DFT results

Q: What does r2SCAN give for the (001) surface plane of Cr1 La2 O6 (space group C2/c, monoclinic) (12.0 Å film)?
A: The electron affinity is 3.2 eV.

Q: What does WC give for Hf substituting for Ti in Ti2Mo3Si3 (space group C2/c) (1 in 8) (remark: doubtful: it includes the strain energy of another functional's geometry)?
A: The substitution energy is 0.3 eV.

Q: What does r2SCAN give for hexagonal GdPdAl?
A: The density of states within about 0.2 eV of the Fermi level is 0.608 states/eV per atom, the spin polarisation near the Fermi level is 7.02 % and the largest spin moment on one atom is 6.884 μB.

Q: What does MACE-MPA-0 (machine-learned potential) give for In_Al in Al4 Co1 Fe2 (space group I4/mmm, tetragonal) (1 in 16)?
A: The substitution energy is 1.6 eV.

When In3Al2P5 (alloy, P63mc) is measured, the band gap is 2.23 eV (nanostructure, 300 K, photoluminescence).
Task: estimate the HSE06 result for In3Al2P5 (space group Cm).
Answer: computed smallest direct gap 2.271 eV

Q: What does LDA give for the (110) surface of ZrRhAs (space group F-43m) (8.5 Å film) (remark: doubtful: it includes the strain energy of another functional's geometry)?
A: The surface energy is 2.0 J/m².

Q: What does HISS give for Co2 Ni4 Pt3 (space group C2/m, monoclinic)?
A: The computed band gap is 0.0 eV.

Task: estimate the HSE12s result for Au2GeBi2 (space group P-1).
Answer: density of states within about 0.2 eV of the Fermi level 0.367 states/eV per atom